Computed values

Compound	Symmetry	System	measured	Theory	Remark	Volume [Å³/atom]
BaCdPb	P63/mmc	-	-	WC	doubtful: it relaxed to a cell whose proportions differ from the given one's by over 8%	32.7
Ag3InGa2O6	C2/m	-	-	GGA-PBEsol	-	12.8
TiAuAl	P-62m	-	-	r²SCAN	-	16.5
Ta2O5 (tantala)	Cmmm	-	Ta2O5 (Pmmm): volume = 12.73 Å³/atom (diffraction)	GGA-PBEsol	-	13.8
InLa2Zn3Al4	P-4m2	-	-	r²SCAN	-	20.8
BaZrSiO5	C2/c	-	-	r²SCAN	-	14.4
AlPS3Se	P1	ε_biax = +1.6% in the (001) plane	-	GGA-PBEsol	-	23.2
Ag2HgGeS4	I-42m	ε_biax = -1% in the (001) plane	-	HSE	-	23.2
InGa3SbAs3	Pm	-	-	GGA-PBEsol	-	25.4
V5Pt	Cmmm	-	-	r²SCAN	-	13.5
HfPt2B2	I4/mmm	-	-	r2SCAN+rVV10	-	12.4
Si4Se7S	P3m1	-	-	r2SCAN+D3(BJ)	-	21.1
MgNiTh2N4	Pmm2	-	-	GGA-PBEsol	-	14.6
Hg3SeTe2	P3m1	-	-	Stillinger-Weber (force field)	-	31.8
Hf2Sn	I4/mmm	-	-	r²SCAN	-	21.6
Au3Ag	Pmm2	-	-	PET-MAD-S 1.6 (machine-learned potential)	-	17.8
Ti5Pd	Cmmm	uniaxially strained by +2% along [100]	-	MACE-MPA-0 (machine-learned potential)	-	16.6
CaBi2ZrO6	R-3	-	-	LDA	-	14.6
Sr2TlInBr6	R3	-	-	MACE-MPA-0 (machine-learned potential)	-	40.5
CsIrO2	R-3m	-	-	SevenNet-l3i5 (machine-learned potential)	-	15.5
Ru4Cu3NiP4	P-43m	-	-	HSEsol	-	12.8
CsRb5Au2Br4	C2/m	ε_biax = -1% in the (001) plane	-	r²SCAN	-	42.6
Mn2PtPd	P4/mmm	-	-	GGA-PBEsol	not the ground state	14.4
V4WCr	P4/mmm	-	-	GGA-PBEsol	-	13.1